Benchmark for ErTi2Ga4 (I4/mmm)

Density: measured: 7.32 g/cm³ (YbMo2Al4 type, X-ray density, powder diffraction) | calculated: PBE 7.25 g/cm³; r²SCAN 7.37 g/cm³; PBEsol 7.52 g/cm³
Lattice constant c: measured: 5.47 Å (diffraction) | calculated: PBEsol 5.366 Å
Net moment: measured: 1.286 μB (saturation moment per atom, magnetisation) | calculated: r²SCAN 0.42 μB/atom; OFR2 0.395 μB/atom; PBEsol 0.368 μB/atom; MS-B86bl 0.407 μB/atom
Volume: measured: 17.57 Å³/atom (diffraction) | calculated: PBE 17.74 Å³/atom; PBEsol 17.09 Å³/atom; MACE-MPA-0 (machine-learned potential) 17.29 Å³/atom; r²SCAN 17.45 Å³/atom; SevenNet-0 (machine-learned potential) 17.7 Å³/atom
Lattice constant a: measured: 6.706 Å (YbMo2Al4 type, powder diffraction) | calculated: PBEsol 6.677 Å